orthorhombic GaHf₂Zn₂ (110) surface (#65), film thickness 8.0 Å; PET-OMat-S (machine-learned potential); surface energy σ 1.60 J/m^2
orthorhombic S₄SnZr (#26); HSE06+D3; cell parameter a 3.642 Å; unit-cell parameter b 6.397 Å; lattice parameter c 12.18 Å; density ρ 3.957 g cm⁻³; average nearest-neighbor distance ⟨d_NN⟩ 2.544 Å; mean layer spacing 6.091 Å
monoclinic AsGa₆In₂P₇ (#8), neutral gallium on the phosphorus site (GaP) (site 2 of 5), 32-atom simulation cell, with respect to the elemental phases; PET-OMAD-S (machine-learned potential); energy of formation 2.04 eV
triclinic C₃N₅Ti₈ (#2); HISS; D(E) averaged from about 0.4 eV below to about 0.4 eV above E_F 0.265 states/eV per atom
tetragonal Ru₄TaTi₃ (#123); r²SCAN; D(E) averaged from about 0.4 eV below to about 0.4 eV above E_F 0.565 states/eV per atom
MnCo2Sn (Fm-3m); optB86b-vdW; D(E) averaged from about 0.4 eV below to about 0.4 eV above E_F 0.432 states/eV per atom; spin polarization ratio near the Fermi energy 48.80 %; maximum spin magnetic moment on a single atom 3.103 μ_B; vs measured: ordered moment 3.6 μB (L2_1, for Mn)
monoclinic LaRuSi₂ (#11), yttrium on the lanthanum site (YLa), 1/8 substitution; r²SCAN; D(E) averaged from about 0.4 eV below to about 0.4 eV above E_F 0.388 states/eV per atom
Nb₂PtS₈Sn, 2D sheet; r²SCAN; work function 5.91 eV
tetragonal Pd₄Sb₄Ti₂Zr (#121); r²SCAN; directionally averaged hole effective mass (harmonic mean) 0.678 m_e; mixing energy relative to Zr₃Pd₄Sb₄ and Ti₃Pd₄Sb₄ in the I4̄2m structure 8.716 meV atom⁻¹
Li2ZrO3 (Cmmm), (010) surface, 4.7 Å film; r²SCAN; theoretical energy band gap 4.12 eV; vs measured: bulk Li2ZrO3 (C2/c): smallest direct gap 5.5 eV (powder, UV-vis diffuse reflectance)
orthorhombic Co₅IrRh₂ (#20); GGA-PBEsol; enthalpy of formation 0.06 eV per atom
orthorhombic Al₆Cu₂RuW (010) surface (#38), film thickness 4.3 Å; r²SCAN; surface energy σ 1.47 J/m^2
tetragonal Ca₈Y (001) surface (#139), film thickness 8.2 Å; SevenNet-0 (machine-learned potential); surface energy σ 0.29 J/m^2
Fe4CoAl (P4/mmm); r²SCAN; net magnetic moment μ 2.02 μ_B/atom
Ba4PbSn3O12 (Im-3m); GGA-PBEsol; D(E) averaged from about 0.4 eV below to about 0.4 eV above E_F 0.263 states/eV per atom
monoclinic Ag₂Pd₃Sb (#10); MS0; D(E) averaged from about 0.4 eV below to about 0.4 eV above E_F 0.374 states/eV per atom
rhombohedral CoFe₃Ni (#160); GGA-PBEsol (remark: not the ground state); average volume per atom 10.6 Å³ per atom
tetragonal HfIr₅Ta₄ (110) surface (#123), film thickness 8.1 Å; GGA-PBEsol; surface energy σ 2.97 J/m^2
tetragonal Au₆NiPd (100) surface (#139), film thickness 4.0 Å; GGA-PBEsol (remark: doubtful); spin polarization ratio near the Fermi energy -66.09 %
Co2Pd2Ni (R3m); r²SCAN (remark: doubtful: it includes the strain energy of another functional's geometry); enthalpy of formation 0.07 eV per atom
trigonal Eu₂O₂S (101̄1) surface (#164), film thickness 11.9 Å; GGA-PBEsol; D(E) averaged from about 0.2 eV below to about 0.2 eV above E_F 1.655 states/eV per atom; spin polarization ratio near the Fermi energy 99.99 %; maximum spin magnetic moment on a single atom 6.153 μ_B
tetragonal CdMgSSe (#123), gold on the magnesium site (AuMg), 1/8 substitution; r²SCAN (remark: doubtful: it includes the strain energy of another functional's geometry); substitution energy 4.12 eV
orthorhombic magnesium aluminate (#63), tellurium on the magnesium site (TeMg), 1/6 substitution; HSE; theoretical widest band gap in the vicinity of the Fermi level 3.326 eV; theoretical electronic gap between occupied and empty levels 3.326 eV
rhombohedral I₁₂NiSc₇ (#148), neutral iodine self-interstitial (Iᵢ), 40-atom simulation cell, with respect to the elemental phases; GGA-PBEsol; energy of formation 0.55 eV
geikielite (magnesium titanate), chromium on the magnesium site (CrMg), 1/14 substitution; r²SCAN; theoretical widest band gap in the vicinity of the Fermi level 2.132 eV; theoretical electronic gap between occupied and empty levels 0.000 eV; vs measured: undoped MgTiO3 (R-3): band gap 3.7 eV (298 K)
orthorhombic GeMo₅Nb₆ (001) surface (#71), film thickness 13.5 Å; HSE03; theoretical energy band gap 0.00 eV
orthorhombic FeP₂Ru (#26), neutral phosphorus on the ruthenium site (PRu), supercell size: 32 atoms; GGA-PBEsol; average nearest-neighbor outward relaxation at the defect site 0.067 Å; greatest distance moved by any host atom 0.286 Å
trigonal ordered Cd₀.₆₂₅Zn₀.₃₇₅S (#156), indium on the cadmium site (InCd) (site 2 of 5), 1/15 substitution; SevenNet-l3i5 (machine-learned potential); substitution energy 0.12 eV
triclinic CuLa₈Sn₂ (010) surface (#2), film thickness 19.3 Å; r²SCAN; surface energy σ 0.91 J/m^2
cubic Mg₂O₄V (#227), chlorine on the oxygen site (Cl_O), doped with 6.25% chlorine; BEEF-vdW; D(E) averaged from about 0.4 eV below to about 0.4 eV above E_F 0.340 states/eV per atom; spin polarization ratio near the Fermi energy 99.79 %; total spin moment m_s of the cell 4.998 μ_B; maximum spin magnetic moment on a single atom 1.697 μ_B
fct CoPt, manganese on the cobalt site (MnCo), doped with 25% manganese; PBEsol+DMFT; maximum PM-phase persistent d-shell moment 3.787 μ_B; largest instantaneous d-shell magnetic moment 3.921 μ_B
Ba5Zn4Cd2 (Amm2); r²SCAN; enthalpy of formation -0.22 eV per atom